compound & space group & case & theory & remark & result & measured \\
\hline
CuAg2Fe & P4/mmm & - & TM & - & net magnetic moment 0.71 μB per atom & - \\
Ag2CdGeS4 & I-42m & on the lattice of Ag2CdSnS4 & PBEsol & without LO-TO splitting & highest zone-center phonon frequency 333 cm⁻¹ & - \\
Al2GaAs3 & P63mc & - & r2SCAN-L & - & calculated band gap 1.35 eV & - \\
In2ScYN4 & P4mm & -3% uniaxial deformation along [001] & HSE06 & - & calculated smallest direct gap 1.764 eV & - \\
BaCu2Si2N & I4/mmm & - & r2SCAN & - & formation energy -0.54 eV per atom & - \\
SnCuRh2 & Fm-3m & at the lattice parameters of Rh2CuGe & PBEsol & - & density of states within about 0.2 eV of the Fermi level 0.341 states/eV per atom; mean Fermi velocity 5.692 10⁵ m/s & - \\
orthorhombic Sb2Se3 & Pnma & (010)-plane biaxial strain: -2% & HSE06+D3 & - & lattice constant a 11.82 Å; lattice constant b 3.997 Å; lattice constant c 11.32 Å; density 5.967 g/cm³; mean distance to the nearest neighbour 2.631 Å; shortest distance from Se to its first shell of neighbours 2.586 Å & Sb2Se3 (Pnma): a = 11.77, b = 3.962, c = 11.62 Å (diffraction, on the paper's own axes); unstrained Sb2Se3 (orthorhombic, Pnma): density = 5.84 g/cm³ \\
SnGeSi4 & P3m1 & - & PET-OMAD-S (machine-learned potential) & - & bulk modulus 72 GPa & - \\
RhLiKRbH6 & P3m1 & - & r2SCAN & without LO-TO splitting & highest zone-center phonon frequency 1860 cm⁻¹ & - \\
SnCd3S2Te2 & P3m1 & at 6 GPa & PET-MAD-S 1.6 (machine-learned potential) & without LO-TO splitting & highest zone-center phonon frequency 296 cm⁻¹ & - \\
chalcopyrite AgAlSe2 & I-42d & +2% uniaxial strain along [100] & TASK & - & calculated smallest direct gap 2.772 eV & unstrained AgAlSe2 (I-42d): band gap = 2.55 eV \\
AlPtCuTi & F-43m & - & PBEsol & - & lowest optical phonon at the zone centre (negative if imaginary) 95.24 cm⁻¹ & - \\